Computed values

BaO6SSn in F-43m
functional: PBE
volume: 12.7 Å³ per atom

O5SnW in Pmm2, 12 GPa
functional: MACE-MPA-0 (machine-learned potential)
volume: 13.5 Å³ per atom

PbSe4Sn3 in Pm-3m
functional: PET-OMAD-S (machine-learned potential)
volume: 26.8 Å³ per atom

O6Sn2TaTi in Pmm2
functional: PBEsol
volume: 12.7 Å³ per atom

AuTe2I in Pmma, -1.5% biaxial strain in the (010) plane
functional: PBE+D3(BJ)
volume: 30.2 Å³ per atom
observed: unstrained AuTe2I (Pmma): volume 30.24 Å³/atom (diffraction)

GeSi4 in C2/m, +1% [010] uniaxial strain
functional: Tersoff (force field)
volume: 20.6 Å³ per atom

Mg3O4Zn in P3m1, -1.5% biaxial strain parallel to (11-20)
functional: PBEsol
volume: 11.7 Å³ per atom

Cu2O2Pt in C2/c
functional: PBEsol
volume: 12.2 Å³ per atom

Cd4SeTe3 in R3m
functional: optB88-vdW
volume: 35.1 Å³ per atom

N8Nb7Ti in Pmmm
functional: PET-OMAD-S (machine-learned potential)
volume: 10.4 Å³ per atom

CrB4 in Immm, +3% biaxial strain in the (010) plane
functional: PBEsol
volume: 7.7 Å³ per atom
observed: unstrained CrB4 (Immm): volume 7.45 Å³/atom (diffraction)

CdPb3S4 in R-3m, +2% biaxial strain parallel to (0001)
functional: SevenNet-0 (machine-learned potential)
volume: 25.8 Å³ per atom

LaZn3Si2 in P6/mmm, started as P63/mcm
functional: PBEsol
volume: 17.6 Å³ per atom

HfSi4Ge5 in Cm
functional: PBEsol
volume: 22.7 Å³ per atom

AlCuNi in Pmmm
functional: PBEsol
volume: 14.1 Å³ per atom

O4SiSn in P-3m1
functional: PBEsol
volume: 22.0 Å³ per atom

GeO8Si2Sn in P2/m, +2.4% biaxial strain parallel to (001)
functional: rigid-ion Morse (force field)
volume: 9.7 Å³ per atom

AuW in Pm-3m
functional: LAK
volume: 17.0 Å³ per atom

rock-salt PbSe
functional: PBE
volume: 30.1 Å³ per atom
observed: volume 28.71 Å³/atom (diffraction)

GeSiSn2 in P3m1
functional: PET-OMAD-S (machine-learned potential)
volume: 27.7 Å³ per atom

CuFeOS in P3m1
functional: PBE
remark: not the ground state
volume: 14.7 Å³ per atom
observed: CuFeOS (P4/nmm): volume 15.78 Å³/atom (296 K, diffraction)

AsIn4Sb3 in Amm2
functional: r2SCAN
volume: 33.5 Å³ per atom

WZ InP
functional: LDA
volume: 24.7 Å³ per atom
observed: InP (F-43m): volume 25.27 Å³/atom (diffraction)

InGaTe2 in I222, +2% uniaxial strain along [100]
functional: PBE
volume: 31.2 Å³ per atom